First-principles data

When Zn2SnO4 (inverse cubic spinel, Fd-3m) is measured, the bulk modulus is 150 GPa (300 K, high-pressure synchrotron powder XRD). At the DFT-HSE06 level, Zn2SnO4 (space group Pnma) shows a B (HSE06) of 56 GPa, a G_HSE06 of 26 GPa and an E (HSE06) of 68 GPa. According to DFT-r2SCAN, Sr₂Ga₂F₁₀·H₂O (space group Cmce, #64) has a r2SCAN electronic dielectric constant of 2.21. At the r²SCAN+rVV10 level, SnGe2As3 (space group C2/m) shows an E_f of -0.04 eV/atom. According to DFT-PBEsol, Nb₃ZrC₄ (space group R3̄m, #166) has a volume per atom of 11.4 A^3/atom. According to DFT-r2SCAN, zircon-type ScAsO₄ (space group I4₁/amd, #141) has a D_calc of 4.41 g cm⁻³, a decomposition energy (negative if stable) of -117 meV atom⁻¹ and a crystal binding energy relative to isolated atoms of 5.51 eV/atom. According to DFT-r2SCAN, AgAl5 (space group P-3m1) has a bulk modulus of 96 GPa. According to rev-vdW-DF2, AsTeSe (space group C2/m, #12) has a D_calc of 5.56 g cm⁻³ and a decomposition energy (negative if stable) of 48 meV atom⁻¹. According to r²SCAN+rVV10, Cd₃MgS₄ (space group Pmn2₁, #31) has a rigidity modulus of 17 GPa and a modulus of elasticity of 46 GPa. According to r²SCAN+rVV10, ThTe₂Br₂ (space group C2/m, #12) has a computed minimum direct band gap of 0.61 eV and a computed fundamental gap including spin–orbit effects of 0.37 eV. At the DFT-r2SCAN level, Al₂₄NiB₇N₃₂ (space group P1, #1) shows a bulk modulus of 205 GPa. According to DFT-r2SCAN, MgLa₂BaO₅ (space group I4/mcm, #140) has a volume per atom of 15.4 A^3/atom. According to DFT-PBEsol, the (311̄) surface plane of Zr₂Hf₅N₂ (space group C2/m, #12) has an electron work function of 4.24 eV. At the r²SCAN+rVV10 level, NiVTe2 (space group Pmna) shows a magnetic moment of 0.00 μ_B/atom. At the DFT-PBEsol level, the (0001) surface of ScAuGe (space group P63mc) shows an E_surf of 1.36 J/m². At the DFT-HSE06 level, ZnMg₄Se₅ (space group Cmc2₁, #36) shows an E_f of -1.30 eV/atom. At the DFT-r2SCAN level, Ho₃GeSi₄ (space group P6̄2c, #190) shows a D_calc of 7.13 g cm⁻³, a decomposition energy (negative if stable) of 16 meV atom⁻¹ and a total DOS at the Fermi energy of 0.24 per eV per atom. According to DFT-r2SCAN, HgBa (space group Pm3̄m, #221) has a D_calc of 7.77 g cm⁻³, a decomposition energy (negative if stable) of -46 meV atom⁻¹, a crystal binding energy relative to isolated atoms of 1.84 eV/atom and a total DOS at the Fermi energy of 0.69 per eV per atom. At the DFT-r2SCAN level, AlLa₆Si₂ (space group Immm, #71) shows a D_calc of 5.50 g cm⁻³, a decomposition energy (negative if stable) of 20 meV atom⁻¹, a crystal binding energy relative to isolated atoms of 4.55 eV/atom and a total DOS at the Fermi energy of 0.80 per eV per atom. At the r²SCAN+rVV10 level, Ag2CdSiSe4 (space group I-42m) shows a D_calc of 5.52 g cm⁻³, a decomposition energy (negative if stable) of 30 meV atom⁻¹ and a crystal binding energy relative to isolated atoms of 3.32 eV/atom. According to RPBE, the (112̄0) surface plane of ZnMgTeSe (space group R3m, #160) (remark: relaxed again to a volume 11% larger than its try's) has a hydrogen adsorption energy calculated with the RPBE functional of 1.56 eV. According to band alignment in G0W0 (on r²SCAN's bands), the (001) surface plane of Y₂BaO₄ (space group Pnma, #62) has a G0W0 ionization potential of the most stable surface of 6.35 eV and a one-shot GW electron affinity at the most stable facet of 0.86 eV. According to DFT-r2SCAN, monoclinic WO2 (space group P21/c) has a magnetic moment of 0.00 μ_B/atom. Experiment gives IrO2 (P42/mnm) a density of 11.655 g/cm³. Experiment gives IrO2 (tetragonal, P42/mnm) a cohesive energy of 4.6736 eV per atom (0 K). At the DFT-r2SCAN level, IrO₂ (space group Pa3̄, #205) shows a D_calc of 12.78 g cm⁻³, a decomposition energy (negative if stable) of 82 meV atom⁻¹, a crystal binding energy relative to isolated atoms of 5.14 eV/atom and a total DOS at the Fermi energy of 0.48 per eV per atom. According to DFT-r2SCAN, Ga₃Cu₂Hf₂ (space group Cmcm, #63) has a magnetic moment of 0.00 μ_B/atom. At the DFT-r2SCAN level, layered antiperovskite Li₇O₂Br₃ (space group I4/mmm, #139) shows a D_calc of 3.18 g cm⁻³, a decomposition energy (negative if stable) of 23 meV atom⁻¹ and a crystal binding energy relative to isolated atoms of 3.57 eV/atom. According to r²SCAN+U, Fe₂LaSr₂O₇ (space group I4/mmm, #139) (remark: the magnetic order is undecided) has a magnetic moment of 0.75 μ_B/atom. According to r²SCAN+U, the (001) surface plane of Mo₁₆Y₁₅LaO₄₈ (space group Cm, #8) (remark: may be polar) has an E_surf of 1.80 J/m². According to DFT-r2SCAN, Ga₃Ti (space group Pm3̄m, #221) has a bulk modulus of 105 GPa. At the DFT-r2SCAN level, baghdadite (ZrCa₃Si₂O₉) shows an E_f of -3.40 eV/atom. According to r²SCAN+rVV10, LaSbO4 (space group P21/c) has an E_f of -2.51 eV/atom. At the r²SCAN+U level, Co3In2O8 (space group C2/m) shows a rigidity modulus of 76 GPa and a modulus of elasticity of 201 GPa. According to r²SCAN+rVV10, Ga₂MgH₈ (space group P3̄m1, #164) has a magnetic moment of 0.00 μ_B/atom.